CsLiNiF6 [F-43m]
functional: PBE
formation energy from the elements: -2.04 eV per atom

Na2FCl [P4/mmm]
functional: PBEsol
formation energy from the elements: -2.15 eV per atom

TiZrTaV [Pmm2]
functional: PBEsol
formation energy from the elements: 0.14 eV per atom

spinel CdCr2S4 [Fd-3m]
functional: PBEsol
remark: doubtful: it includes the strain energy of another functional's geometry
formation energy from the elements: -0.71 eV per atom

Hg2SSe [Amm2]
functional: SevenNet-l3i5 (machine-learned potential)
remark: doubtful: it includes the strain energy of another functional's geometry
formation energy from the elements: 0.05 eV per atom

ordered SrZr0.5Ti0.5O3 [P4/mmm]
functional: PBEsol
formation energy from the elements: -3.31 eV per atom

Ni2AsBr [P-4m2]
functional: r2SCAN
formation energy from the elements: -0.05 eV per atom

WMo3O12 [Pm]
functional: LDA
remark: doubtful: it includes the strain energy of another functional's geometry
formation energy from the elements: -2.29 eV per atom

TiNbCN [P4/mmm]
functional: MACE-MPA-0 (machine-learned potential)
formation energy from the elements: -1.04 eV per atom

cubic perovskite cesium germanium triiodide
functional: PET-OMat-S (machine-learned potential)
formation energy from the elements: -0.95 eV per atom

KAlHf2O6 [P4/mmm]
functional: MACE-MPA-0 (machine-learned potential)
formation energy from the elements: -2.58 eV per atom

LiBiZrTiO6 [Cm]
functional: MACE-MPA-0 (machine-learned potential)
formation energy from the elements: -2.60 eV per atom

rock-salt LuS [Fm-3m]
functional: PW91
formation energy from the elements: -1.94 eV per atom
measured: formation enthalpy -416.6 kJ/mol (powder, 298 K, Knudsen effusion mass spectrometry with Gibbs-Duhem integration)

ordered Sn0.5Si0.5O2 [Cc]
functional: PBE
formation energy from the elements: -2.04 eV per atom

Fe2Sn [Cmmm]
functional: r2SCAN
remark: doubtful: it includes the strain energy of another functional's geometry
formation energy from the elements: 0.47 eV per atom

monoclinic KO3Cl [P2_1/m]
functional: PBEsol+D3(BJ)
remark: doubtful: it includes the strain energy of another functional's geometry
formation energy from the elements: -0.89 eV per atom
measured: formation enthalpy -397.7 kJ/mol (298.15 K, National Bureau of Standards evaluation of thermochemical measurements)